First-principles data

crystal & symmetry & case & method & remark & result & measured \\
\hline
hexagonal Mn$_3$Ge & P6$_3$/mmc, hexagonal & - & r2SCAN0 & - & volume 16.6 Å³/atom & - \\
copper oxysulfate & C2/m, monoclinic & - & vdW-DF-cx & - & lattice constant a 9.330 Å; lattice constant b 6.313 Å; lattice constant c 7.679 Å; cell angle β 122.33 degrees & a = 9.37, b = 6.319, c = 7.639 Å (on the paper's own axes) \\
CeRhAs & Pnma, orthorhombic & - & OFR2, Reuss's bound, as under hydrostatic pressure & - & bulk modulus 100 GPa & bulk modulus = 70 GPa (250 K, synchrotron powder XRD in a diamond anvil cell to 2.5 GPa) \\
Co2Al5 & P63/mmc & - & r2SCAN+rVV10 & - & longitudinal speed of sound 7.76 km/s; transverse speed of sound 4.64 km/s; Debye temperature 642 K & Debye temperature = 601 K (single crystal, calorimetric, relaxation calorimetry) \\
SiI4 & Pa-3 & - & HSE06+D3 & - & formation energy -0.39 eV/atom & formation enthalpy = -189.5 kJ/mol (298 K) \\
Zn$_2$In$_2$S$_5$ & R3m, rhombohedral & geometry from r2SCAN plus rVV10 nonlocal correlation & HISS & - & calculated least direct gap 1.19 eV & band gap = 2.65 eV (IIIa, 77 K, direct, E perpendicular to c, reflection) \\
L12 ZrRh$_3$ & - & - & vdW-DF-cx & - & longitudinal speed of sound 6.02 km/s; transverse speed of sound 3.35 km/s; Debye temperature 448 K & Debye temperature = 436 K (calorimetric) \\
cesium tetrachloromercurate & Pnma, orthorhombic & - & rev-vdW-DF2 & - & bulk modulus 12 GPa & - \\
defect chalcopyrite cadmium indium telluride & I$\bar{4}$, tetragonal & - & DFT-PBE & - & volume 37.3 Å³/atom & volume = 34.10 Å³/atom (diffraction) \\
C14 YOs$_2$ & - & - & r2SCAN0 & - & lattice constant a 5.228 Å; lattice constant c 8.925 Å & a = 5.307, c = 8.786 Å (MgZn2 type (C14)) \\
mcconnellite (cuprous chromite) & - & - & r2SCANh & - & calculated band gap 2.92 eV & band gap = 3.2 eV \\
nickel titanium austenite & - & - & HSEsol & - & lattice constant a 2.990 Å & a = 3.013 Å (CsCl type (B2)) \\
Eu2ZnGe2OS6 & P-421m & - & PBE+D3 & in its own antiferromagnetic order & net magnetic moment 0.00 μB/atom & - \\
perovskite YTiO$_3$ & Pnma, orthorhombic & - & rVV10 & - & net magnetic moment 0.20 μB/atom & saturation moment per atom = 0.16 μB (orthorhombic GdFeO3-type perovskite, single crystal, magnetometry) \\
cubic magnesium germanide & - & - & optB86b-vdW & - & lattice constant a 6.376 Å & a = 6.38 Å (300 K) \\
cesium tetrachlorocuprate(II) & Pnma, orthorhombic & - & rev-vdW-DF2 & - & longitudinal speed of sound 2.48 km/s; transverse speed of sound 1.19 km/s; Debye temperature 123 K & - \\
Ta & Im-3m & - & DFT-HSE06 & - & volume 18.1 Å³/atom & volume = 18.06 Å³/atom (diffraction) \\
chalcopyrite silver aluminum diselenide & I$\bar{4}$2d, tetragonal & r2SCAN-optimized structure & G0W0 from r2SCAN & - & calculated least direct gap 2.66 eV & band gap = 2.55 eV \\
cubic potassium tantalum oxide & - & - & HSE06, corrected for spin-orbit coupling & - & calculated band gap 3.45 eV & band gap = 3.5 eV (powder, diffuse reflectance) \\
LiN3 & C2/m & - & MS2 & - & lattice constant a 5.543 Å; lattice constant b 3.295 Å; lattice constant c 4.854 Å; cell angle β 105.43 degrees & a = 5.627, b = 3.319, c = 4.979 Å (on the paper's own axes) \\
antifluorite potassium monoxide & - & - & r2SCAN+D4 & - & lattice constant a 6.345 Å & a = 6.44 Å (fluorite, X-ray diffraction) \\
PdSe & P42/mbc & - & MS2 & - & volume 19.7 Å³/atom & volume = 19.50 Å³/atom (153 K, diffraction) \\
Pd$_3$Si & Pnma, orthorhombic & - & DFT-HSE06 & - & volume 14.4 Å³/atom & - \\
chalcocyanite (copper sulphate) & - & - & r2SCAN+D4 & - & formation energy -1.25 eV/atom & formation enthalpy = -769.9 kJ/mol (orthorhombic, 298 K) \\
CsSbSe$_2$ & P2$_1$/c, monoclinic & - & SCAN & - & volume 36.5 Å³/atom & volume = 35.65 Å³/atom (diffraction) \\
hcp Y & P63/mmc & - & BEEF-vdW & - & longitudinal speed of sound 4.07 km/s; transverse speed of sound 2.33 km/s; Debye temperature 240 K & longitudinal speed of sound = 4280 m/s (α), transverse speed of sound = 2420 m/s (α), Debye temperature = 256 K (hexagonal, low-temperature value) \\
gallium antimonide & - & - & DFT-HSE06 & - & calculated band gap 0.68 eV & band gap = 0.67 eV (zincblende, 300 K) \\
witherite (barium carbonate) & - & - & vdW-DF3-opt2 & - & formation energy -2.43 eV/atom & formation enthalpy = -1213 kJ/mol, or -2.5144 eV/atom (witherite, 298 K) \\
RbInS$_2$ & C2/c, monoclinic & - & DFT-HSE06 & - & calculated least direct gap 3.22 eV & - \\
L21 Ru$_2$VGe & - & - & DFT-r2SCAN & - & cohesive energy 5.70 eV per atom & - \\
erlichmanite (osmium disulfide) & - & - & HSE06+D3 & - & lattice constant a 5.552 Å & a = 5.62 Å (pyrite type) \\
rocksalt zirconium mononitride & - & - & BLYP & - & elastic constant C33 471 GPa; elastic constant C44 113 GPa; elastic constant C66 113 GPa & C44 = 138 GPa (rock salt) \\